r2SCAN+rVV10 and r2SCAN run on C3H5NO2SZn (P2_12_12_1, no. 19) finished: wavenumber of the most intense Raman band = 3065 cm^-1, area % of the strongest Raman peak = 12, Raman efficiency of the strongest peak = 100 ×10⁻⁹ per cm per sr, total Raman scattering efficiency = 870 ×10⁻⁹ per cm per sr, average electronic dielectric constant = 3.19
r2SCAN run on NaBaPdH3 (P6_3/mmc, no. 194) finished: wavenumber of the most intense Raman band = 1564 cm^-1, area % of the strongest Raman peak = 56, Raman efficiency of the strongest peak = 540 ×10⁻⁹ per cm per sr, total Raman scattering efficiency = 970 ×10⁻⁹ per cm per sr, average electronic dielectric constant = 5.51
r2SCAN run on RhPSe (P2_13, no. 198) finished: wavenumber of the most intense Raman band = 225 cm^-1, area % of the strongest Raman peak = 39, Raman efficiency of the strongest peak = 4500 ×10⁻⁹ per cm per sr, total Raman scattering efficiency = 12000 ×10⁻⁹ per cm per sr, average electronic dielectric constant = 17.36
r2SCAN run on ullmannite-type BiIrTe finished: wavenumber of the most intense Raman band = 158 cm^-1, area % of the strongest Raman peak = 77, Raman efficiency of the strongest peak = 54000 ×10⁻⁹ per cm per sr, total Raman scattering efficiency = 70000 ×10⁻⁹ per cm per sr, average electronic dielectric constant = 23.36
r2SCAN run on aluminate sodalite Cd4Al6O12S finished: wavenumber of the most intense Raman band = 121 cm^-1, area % of the strongest Raman peak = 37, Raman efficiency of the strongest peak = 25 ×10⁻⁹ per cm per sr, total Raman scattering efficiency = 69 ×10⁻⁹ per cm per sr, average electronic dielectric constant = 3.07
r2SCAN run on SrAlSiN3 (P2_1, no. 4) finished: wavenumber of the most intense Raman band = 281 cm^-1, area % of the strongest Raman peak = 17, Raman efficiency of the strongest peak = 26 ×10⁻⁹ per cm per sr, total Raman scattering efficiency = 160 ×10⁻⁹ per cm per sr, average electronic dielectric constant = 4.56
r2SCAN run on IrAsTe (P2_13, no. 198) finished: wavenumber of the most intense Raman band = 229 cm^-1, area % of the strongest Raman peak = 50, Raman efficiency of the strongest peak = 3700 ×10⁻⁹ per cm per sr, total Raman scattering efficiency = 7500 ×10⁻⁹ per cm per sr, average electronic dielectric constant = 17.07
r2SCAN run on hcp lutecium finished: wavenumber of the most intense Raman band = 75 cm^-1
r2SCAN run on La3CuGeS7 (P6_3, no. 173) finished: wavenumber of the most intense Raman band = 363 cm^-1, area % of the strongest Raman peak = 40, Raman efficiency of the strongest peak = 1300 ×10⁻⁹ per cm per sr, total Raman scattering efficiency = 3200 ×10⁻⁹ per cm per sr, average electronic dielectric constant = 6.71
r2SCAN+rVV10 and r2SCAN run on CdBeTe2 (Pmc2_1, no. 26) finished: wavenumber of the most intense Raman band = 135 cm^-1, area % of the strongest Raman peak = 38, Raman efficiency of the strongest peak = 1100 ×10⁻⁹ per cm per sr, total Raman scattering efficiency = 2900 ×10⁻⁹ per cm per sr, average electronic dielectric constant = 7.23
r2SCAN run on spinel zinc gallium oxide finished: wavenumber of the most intense Raman band = 709 cm^-1, area % of the strongest Raman peak = 69, Raman efficiency of the strongest peak = 22 ×10⁻⁹ per cm per sr, total Raman scattering efficiency = 31 ×10⁻⁹ per cm per sr, average electronic dielectric constant = 3.85; vs measured: electronic permittivity = 3.78 (single crystal, infrared ellipsometry)
r2SCAN run on Zn2SiO4 (R-3) finished: wavenumber of the most intense Raman band = 871 cm^-1, area % of the strongest Raman peak = 45, Raman efficiency of the strongest peak = 22 ×10⁻⁹ per cm per sr, total Raman scattering efficiency = 49 ×10⁻⁹ per cm per sr, average electronic dielectric constant = 2.97